1. Pb3Ti2SnO9 (space group Pm), +1.6% uniaxial strain along [010], other dimensions held: PBE computed band gap 2.02 eV
2. ordered BaZr<sub>0.5</sub>Ti<sub>0.5</sub>O<sub>3</sub> (space group Pmm2, orthorhombic), at 3 GPa: GLLB-SC computed band gap 4.52 eV [observed: BaZr0.5Ti0.5O3 (alloy, Pm-3m) at ambient pressure: band gap 3.3 eV (diffuse reflectance)]
3. La3Ag3Si2Ge (space group P-6), +1% biaxial strain in the (0001) plane: LDA computed band gap 0.00 eV
4. ordered W<sub>0.75</sub>Mo<sub>0.25</sub>O<sub>3</sub> (space group I4mm, tetragonal), +0.75% (100) biaxial strain: PBE computed band gap 0.26 eV
5. KCdI2Br (space group P4/mmm): SCAN computed band gap 0.40 eV
6. ordered PbZr<sub>0.5</sub>Ti<sub>0.5</sub>O<sub>3</sub> (space group I4mm, tetragonal): r²SCAN computed band gap 2.62 eV
7. C<sub>3</sub>Ge<sub>2</sub>PbTi<sub>4</sub> (space group R3m, rhombohedral), at 6 GPa: rev-vdW-DF2 computed band gap 0.00 eV
8. half-Heusler NiSnZr (space group F-43m, cubic): HSE06 computed band gap 0.60 eV [observed: band gap 0.5 eV (half-Heusler, single crystal, angle-resolved photoemission spectroscopy)]
9. N<sub>3</sub>NbTa<sub>2</sub> (space group P-62m, hexagonal), +1.5% shear deformation between [1-100] and [11-20]: PW91 computed band gap 0.00 eV
10. cinnabar (HgS) (space group P3221), -1% biaxial strain in the (0001) plane: GW (G₀W₀@PBE) computed band gap 1.84 eV [observed: unstrained HgS (α (cinnabar, hexagonal), P3121): band gap 2.0 eV]
11. AlAs<sub>2</sub>B<sub>3</sub>N<sub>2</sub> (space group Pmm2, orthorhombic), at 4 GPa: PBEsol+SOC computed band gap 0.32 eV
12. SrFe4Sb12 (space group Im-3): r2SCAN+rVV10 computed band gap 0.00 eV [observed: band gap 0 eV (filled skutterudite, a metal, no gap)]
13. AlCoMnSi (space group F-43m, cubic), ε_[111] = +1.5%, uniaxial: r²SCAN computed band gap 0.00 eV
14. ordered CuSn<sub>0.5</sub>Ge<sub>0.5</sub>O<sub>3</sub> (space group R3, rhombohedral): HSE06 computed band gap 0.00 eV
15. In4P3As (space group Amm2), +4.5% shear strain between [100] and [001]: AM05 (remark: doubtful: the gap is so narrow that the bands may be crossed or inverted) computed band gap 0.06 eV
16. zinc blende AsGa, ε_[110] = +1.6%, uniaxial: PBE+D3(BJ) computed band gap 0.28 eV [observed: unstrained AsGa (zincblende, F-43m): band gap 1.43 eV]